L12 YAl3 (Pm-3m) was studied in SCAN, where its density of states within about 0.2 eV of the Fermi level equals 0.289 states/eV per atom and its mean Fermi velocity equals 8.585 10⁵ m/s.
Within r2SCAN+D3(BJ), Ag1 Be1 Cu1 S4 Si1 (I-4) is found to have a static permittivity of 8.
ordered MgS₀.₂Se₀.₈ (R3m) was studied in DFT-PBEsol, where its volume equals 25 Å³ per atom.
Within vdW-DF-cx, Sc2 Sn1 (P6₃/mmc) (remark: without LO-TO splitting) is found to have a top optical phonon of 243 cm⁻¹.
Within DFT-r2SCAN, Mo4 Ta1 W3 (Pmm2) is found to have an electron-phonon coupling constant λ of 0.277 and an electrons' mean free path at 300 K of 8.721 nm.
Cu1 Pt2 W1 (P4/mmm) (+0.75% equibiaxial strain in (100)) was studied in DFT-r2SCAN, where its density of states within about 0.2 eV of the Fermi level equals 0.447 states/eV per atom, its mean Fermi velocity equals 5.721 10⁵ m/s, its energy relative to the unstrained cell equals 2.253 meV/atom and its mean in-plane stress, positive in tension equals 3.248 GPa.
Br3 Cl1 Cs2 Hg1 (Immm) was studied in DFT-r2SCAN, where its calculated smallest direct gap equals 2.466 eV.
Within DFT-PBEsol, Co1 V1 (Cmmm) is found to have a density of states within about 0.4 eV of the Fermi level of 1.184 states/eV per atom and a highest zone-centre vibration of the computed cell of 296.6 cm⁻¹.
Within DFT-r2SCAN, Ag3 F2 H1 (P-3m1) (fixed Na₃HF₂ cell) is found to have a mean distance to the nearest neighbour of 2.275 Å and a mean distance from the Ag site to its 6 nearest neighbours of 2.334 Å.
Cr1 Mo1 Pt4 (P4/mmm) was studied in DFT-r2SCAN, where its lattice constant a equals 2.724 Å, its lattice constant c equals 11.80 Å, its density equals 17.62 g/cm³, its mean distance to the nearest neighbour equals 2.667 Å and its mean distance from Cr to its 12 nearest neighbours equals 2.649 Å.
BaZnS2O8 (R-3) was studied in DFT-PBEsol, where its elastic constant C33 equals 68.68 GPa, its elastic constant C44 equals 34.11 GPa, its Poisson's ratio (Hill average) equals 0.269, its longitudinal speed of sound in a polycrystal equals 4.831 km/s, its transverse speed of sound in a polycrystal equals 2.717 km/s and its elastic Debye temperature equals 387.4 K.
Within DFT-PBEsol, O3 Si1 Zn1 (Ibam) is found to have a volume of 14 Å³ per atom. In experiments on O3 Si1 Zn1 (C2/c), the volume is 11.05 Å³/atom (diffraction).